First-principles data

Sb2 Se2 Te1 (R-3m), sheet, 2 layers
functional: PBE+D3
E_vac − E_VBM: 5.07 eV

wurtzite copper(I) chloride (11-20) (P63mc), 7.4 Å film
functional: PBEsol
conduction band minimum below the vacuum level: 4.00 eV

PbFCl-type barium hydride chloride (100), 6.5 Å film
functional: MACE-MPA-0 (machine-learned potential)
γ_surf: 0.48 J/m^2

antifluorite Li2Se (Fm-3m), (110) surface, 4.3 Å film
functional: r²SCAN
E_vac − E_VBM: 5.43 eV

CsCl-type cobalt monosilicide (Pm-3m)
functional: PBE
heat of formation: -0.41 eV atom⁻¹
experiment: CoSi (P213): formation enthalpy -100 kJ/mol, or -0.52 eV/atom (298 K)

A15 Nb3Ga
functional: WC
mean density of states in a window of roughly ±0.4 eV centred on E_F: 1.300 states/eV per atom

alpha′-CoFe (110), 10.0 Å film
functional: MEAM (force field)
γ_surf: 2.48 J/m^2

HfSiO4 (hafnium silicate) (Cmmm), (010) facet, 9.8 Å film
functional: PBEsol
conduction band minimum below the vacuum level: 5.57 eV

MnP-type nickel germanide (001), 11.7 Å film
functional: PBEsol
electron work function: 4.48 eV

Ge9 Si1 (Cm), neutral germanium monovacancy (site 6 of 9), 30-atom cell
functional: r²SCAN
calculated max. energy gap near E_F: 0.203 eV
calculated energy of the lowest unoccupied state relative to the highest occupied state: 0.000 eV

K (Im-3m), (001) surface, 10.4 Å film
functional: LDA
remark: doubtful: the k-mesh, or the interpolation on it, may be too coarse
mean density of states in a window of roughly ±0.2 eV centred on E_F: 1.063 states/eV per atom

Ti (titanium) (Cmcm)
functional: PBEsol
V/N: 16.6 Å³/atom
experiment: Ti (P63/mmc): volume 17.66 Å³/atom (diffraction)

FeB (iron monoboride), (001) film, about 8 Å thick, with Mn for the outermost Fe
functional: revPBE
electron work function: 4.47 eV

Al1 In2 P1 Sb2 (P3m1)
functional: PBE
mean density of states in a window of roughly ±0.2 eV centred on E_F: 0.059 states/eV per atom

TiC (titanium carbide) (P63/mmc), neutral carbon monovacancy, 32-atom cell
functional: r²SCAN
avg. 1NN radial relaxation around the defect (+ outward, − inward): 0.056 angstrom
greatest distance moved by any host atom: 0.098 angstrom

Al1 As2 B1 (P-4m2), neutral arsenic on the aluminum site, 32-atom cell
functional: HSEsol
calculated max. energy gap near E_F: 0.329 eV
calculated energy of the lowest unoccupied state relative to the highest occupied state: 0.188 eV

alpha-titanium trichloride, sheet, 2 layers
functional: HSE06
net magnetization: 0.25 μB per atom

lutetium tantalum niobium oxide Lu2TaNbO8 (P2), neutral lutetium monovacancy (site 2 of 2), 24-atom cell, from the pure elements
functional: PBEsol
E_f: 14.57 eV

titanium niobium oxide TiNbO4 (Cmmm)
functional: r²SCAN
V/N: 11.1 Å³/atom

AuGaTe2 (R3m), (11-20) surface, 6.7 Å film
functional: PBEsol
mean nearest-neighbour distance: 2.607 angstrom
z_max − z_min of the slab's atomic positions: 5.215 angstrom
shortest interatomic contact: 2.551 angstrom

CdI2-type magnesium iodide, sheet, 2 layers
functional: HSE06@PBE
calculated minimum direct band gap: 4.909 eV

tin silicide SnSi7 (P-43m), neutral tin monovacancy, 64-atom cell
functional: PBEsol
calculated energy of the lowest unoccupied state relative to the highest occupied state: 0.000 eV

Ge1 S2 Se2 Sn1 (Pm), sheet, 2 layers
functional: PBE+D3(BJ)
remark: doubtful
conduction band minimum below the vacuum level: 5.41 eV

indium aluminum nitride In2AlN3 (P3m1), substitutional silicon on the aluminum site, 1 in 4
functional: r²SCAN
a: 3.372 angstrom
lattice parameter c: 8.432 angstrom
average bond length at the dopant site (4 nearest neighbors): 1.848 angstrom
volume change per atom: 0.020 %